Computed values

At the DFT (PBEsol) level, SnZnSeTe [Pm] (-2% biaxial strain in the (001) plane) shows a strain energy of 5.699 meV/atom and a mean in-plane normal stress in the tension-positive convention of -1.617 GPa.

At the PBE+D3(BJ)+SOC level, orthorhombic Al3N2P [Amm2] shows a conduction-band effective mass of 0.24 m₀.

According to revTPSS, rhombohedral RuRh [R-3m] has a mean Fermi velocity ⟨vF⟩ of 6.178 10⁵ m/s.

According to DFT (PBE), MnNbO4 [Cmmm] (remark: not the ground state) has a largest single-site spin moment (m_max) of 3.799 μ_B.

According to PET-OMat-S (machine-learned potential), rhombohedral ordered Hf0.5Zr0.5O2 [R-3m] (at 6 GPa) has a cell volume per atom of 11 Å³/atom.

According to revPBE, tetragonal Ca2FeMoSb4 [P-4m2] (at 6 GPa) has a calculated bandgap of 0.0 eV.

At the WC level, orthorhombic Hf3CN2 [Immm] (remark: doubtful: it includes the strain energy of another functional's geometry) shows an enthalpy of formation of -1.7 eV per atom.

At the PET-OMat-S (machine-learned potential) level, PtCoGeSi [P4mm] shows a VRH shear modulus G of 55.48 GPa, a Hill Young's modulus EH of 150.4 GPa, an elastic constant C11 of 191.6 GPa, an elastic constant C12 of 158.4 GPa, an elastic constant C13 of 149.4 GPa and an elastic constant C33 of 288.7 GPa.

According to DFT (PBEsol), tetragonal BaNi2PAs [I4mm] (+1% biaxial strain in the (001) plane) has a cell volume per atom of 19 Å³/atom.

As measured, LiF2H (R-3m) has a formation enthalpy of -225.22 kcal/mol (298 K). According to SevenNet-l3i5 (machine-learned potential), rhombohedral LiF2H [R-3m] has an enthalpy of formation of -2.3 eV per atom.

According to DFT (PBE), Ag2NiSn [Fm-3m] (at 6 GPa) has an electronic DOS in a window of about ±0.2 eV centered on the Fermi energy of 0.456 states/eV per atom and a mean Fermi velocity ⟨vF⟩ of 7.171 10⁵ m/s.

According to HSE06@PBE, rhombohedral InSbSe2Te [R3m] (+1% biaxial strain in the (0001) plane) (remark: doubtful: the step to a band edge, which was taken from another method's bands, may not hold here) has a calculated bandgap of 0.3 eV.

According to PET-OMAD-S (machine-learned potential), monoclinic TiHfCN [Cm] (-1.5% uniaxial strain along [010]) has a cell volume per atom of 11 Å³/atom.

At the DFT (LDA) level, cubic TiNbRu4 [F-43m] shows an electronic DOS in a window of about ±0.2 eV centered on the Fermi energy of 1.136 states/eV per atom.

At the AM05 level, cubic GaSb3N4 [P-43m] shows an electronic DOS in a window of about ±0.2 eV centered on the Fermi energy of 0.459 states/eV per atom.

According to rev-vdW-DF2, hexagonal TaMoS4 [P-6m2] (-0.75% biaxial strain in the (0001) plane) has an electronic DOS in a window of about ±0.2 eV centered on the Fermi energy of 0.392 states/eV per atom.

According to DFT (PBE), orthorhombic Nb3Mo3PtAl [Pmm2] (-1% uniaxial strain along [100]) has an electronic DOS in a window of about ±0.2 eV centered on the Fermi energy of 1.142 states/eV per atom.

At the r2SCAN+SOC level, AcN [P63mc] shows a cell volume per atom of 25 Å³/atom.

According to DFT (PBEsol), a sheet of Mo3S4Te2 (-0.8% uniaxial strain along a shortest lattice vector) has a strain energy of 0.833 meV/atom and an in-plane uniaxial stress (+ tensile, − compressive) of -0.973 N/m.

At the PET-OMat-S (machine-learned potential) level, MgSiO3 ilmenite (+2% uniaxial strain along [0001]) shows a min. optical phonon freq. at Γ (imag. as negative) of 250.5 cm-1.

According to r2SCAN+D3(BJ), trigonal TaMo3S5Se3 [P3m1] (+3% biaxial strain in the (0001) plane, other dimensions held) (remark: doubtful) has a magnetic moment per atom of 0.1 μB per atom.

According to DFT (PBE), monoclinic PbCd3Se2Te2 [Pm] (-0.8% biaxial strain in the (010) plane) has a cell parameter a of 7.767 Å, a lattice constant b of 4.637 Å, a c lattice constant of 15.66 Å, a density ρ of 5.679 g/cm3, an average nearest-neighbor distance of 2.765 Å and a smallest first-neighbour distance of tellurium of 2.804 Å.

At the SevenNet-0 (machine-learned potential) level, hexagonal InCo2Sb [P-6m2] (remark: doubtful: it relaxed to a cell whose proportions differ from the given one's by over 8%) shows an enthalpy of formation of 0.0 eV per atom.

According to rigid-ion Morse (force field), B1 CaO (+2% biaxial strain in the (001) plane) has a strain energy of 9.216 meV/atom and a mean in-plane normal stress in the tension-positive convention of 5.101 GPa.

According to SevenNet-0+D3(BJ) (machine-learned potential), Ba2BiTaO6 [R-3] (+1.6% biaxial strain in the (0001) plane) has a min. optical phonon freq. at Γ (imag. as negative) of 59.11 cm-1.

According to DFT (PBEsol), trigonal TiSi2C2Sn [P3m1] has a cell volume per atom of 15 Å³/atom.

According to DFT (PBEsol), orthorhombic NbTi3C4 [Pmmm] (+1.2% biaxial strain in the (001) plane) has a maximum first-shell Ti–neighbour separation r_max of 2.194 Å and an out-of-plane strain ε⊥ for the (001) orientation of -0.638 %.

According to DFT (PBE), Pt4GeSi3 [Pm] has a cell parameter a of 5.710 Å, a lattice constant b of 3.659 Å, a c lattice constant of 6.032 Å, a density ρ of 12.35 g/cm3, an average nearest-neighbor distance of 2.446 Å and a β (conventional cell) of 90.20 °.

At the DFT (PBEsol) level, Al4AsSb3 [Cm] (+1.5% biaxial strain in the (010) plane, other dimensions held) shows a reciprocal of the direction-averaged inverse hole effective mass of 0.166 m₀, a strain energy of 5.073 meV/atom and a mean in-plane normal stress in the tension-positive convention of 1.947 GPa.

When unstrained Sb2S3 (orthorhombic stibnite, Pnma) is measured, the band gap is 1.7 eV (single crystal, optical absorption). At the r2SCAN+D3(BJ) level, rhombohedral Sb2S3 [R-3m] (+1.2% biaxial strain in the (0001) plane) shows a calculated bandgap of 0.5 eV.

According to MACE-MPA-0 (machine-learned potential), hexagonal MnNiGe (+3% uniaxial strain along [1-100], other dimensions held) has a strain energy of 8.235 meV/atom and a uniaxial stress (tension positive) of 6.495 GPa.

According to SevenNet-0 (machine-learned potential), trigonal Fe3Co2Pd [P-3m1] has an elastic constant C44 of 31.85 GPa, a ν (Hill average) of 0.338, a polycrystalline longitudinal sound velocity of 4.886 km s⁻¹, a polycrystalline transverse sound velocity of 2.416 km s⁻¹ and a Debye temperature ΘD from the average sound velocity of 351.3 K.